- GeBiSbSe4 (R3m): r2SCAN (remark: doubtful: it includes the strain energy of another functional's geometry) formation energy 0.00 eV/atom
- Ge2BiSbTe5 (Cm, No. 8): r2SCAN formation energy -0.07 eV/atom
- TaWCo6 (P-6m2, No. 187), -2% uniaxial strain parallel to [0001]: PBEsol lattice constant a 5.095 Å, lattice constant c 3.985 Å, density 13.32 g/cm³, mean distance to the nearest neighbour 2.445 Å, shortest distance from W to its first shell of neighbours 2.507 Å, longest distance from W to its first shell of neighbours 2.549 Å
- ordered Hf0.5Zr0.5Se2, two-dimensional (2D) nanosheet, +3% in-plane biaxial strain: r2SCAN ionization potential 6.20 eV
- BaSnGe3O9 (P-6c2, No. 188), +3.6% equibiaxial strain in (10-10): PBEsol lattice constant c 10.70 Å, density 4.614 g/cm³, mean distance to the nearest neighbour 1.856 Å, shortest distance from Ba to its first shell of neighbours 2.779 Å, longest distance from Ba to its first shell of neighbours 2.885 Å, strain normal to the (10-10) plane -3.382 % [expt.: unstrained BaSnGe3O9 (P-6c2): a = 6.894, c = 10.233 Å (diffraction)]
- MnZnSb2O7 (C2, No. 5), +1.6% strain along the [010] axis, no transverse cell relaxation: LDA magnetic moment 0.45 μB/atom
- In2AlSb2As (P3m1, No. 156), -1.2% equibiaxial strain in (0001): PBEsol lowest optical phonon at the zone centre (negative if imaginary) 31.27 cm⁻¹
- Ba2Zr2Ni3O8 (I4/mmm, No. 139): PET-OMat-S (machine-learned potential) volume 14.9 Å³/atom
- NiFe (R-3m, No. 166): LDA (VWN) magnetic moment 1.47 μB/atom [expt.: Fe0.5Ni0.5 (alloy, Fm-3m): saturation moment per atom = 1.65 μB (magnetisation)]
- TiTaW2 (P-3m1, No. 164): LAK volume 17.0 Å³/atom
- calcite-type VBO3 (R-3c, No. 167): PBEsol (remark: doubtful) largest spin moment on one atom 1.850 μB
- zinc-blende VN: PET-OMAD-S (machine-learned potential) formation energy -1.00 eV/atom [expt.: VN (B1, Fm-3m): formation enthalpy = -217.3 kJ/mol]
- WS3 (Pm-3m, No. 221), +3% equibiaxial strain in (001): optB88-vdW (remark: doubtful) energy relative to the unstrained cell 29.70 meV/atom
- ordered PbTe0.5S0.5 (P-4m2, No. 115): PBE (remark: doubtful: the gap is so narrow that the bands may be inverted) electron effective mass 0.40 m_e
- K4Na4SiGe3As8 (C2, No. 5), -1.2% equibiaxial strain in (001): PBE longest distance from As to its first shell of neighbours 2.497 Å, strain normal to the (001) plane 1.251 %
- MgBa2TeO6 (Fm-3m): r2SCAN Poisson's ratio (Hill average) 0.238, longitudinal speed of sound in a polycrystal 6.009 km/s, transverse speed of sound in a polycrystal 3.523 km/s, elastic Debye temperature 488.7 K
- GeSi2 (Imm2, No. 44), +1.6% equibiaxial strain in (001): PET-OMAD-S (machine-learned potential) volume 21.1 Å³/atom
- HfZrMoN3 (P3m1, No. 156), +1.2% equibiaxial strain in (0001): optB88-vdW density of states within about 0.4 eV of the Fermi level 0.422 states/eV per atom
- NiAgCu4Al2 (R3m, No. 160), +1.6% uniaxial strain parallel to [11-20]: RPBE density of states within about 0.2 eV of the Fermi level 0.309 states/eV per atom
- La5Sn3 (P63/mcm, No. 193): revPBE formation energy -0.69 eV/atom
- KFe2BiAs (I4mm, No. 107), +2.25% (100) biaxial strain, out-of-plane dimension fixed: WC calculated band gap 0.00 eV
- InBSb2 (R3m, No. 160): PET-OMAD-S (machine-learned potential) (remark: without LO-TO splitting) highest zone-center phonon 517 cm-1
- SnSi3C2Ge2 (Pmm2), +2.4% biaxial strain in the (100) plane: PBEsol density of states within about 0.2 eV of the Fermi level 0.232 states/eV per atom, energy relative to the unstrained cell 11.36 meV/atom, mean in-plane stress, positive in tension 4.538 GPa
- Ta2Nb2AsP3 (C2, No. 5): PBE (remark: doubtful: it includes the strain energy of another functional's geometry) formation energy -0.87 eV/atom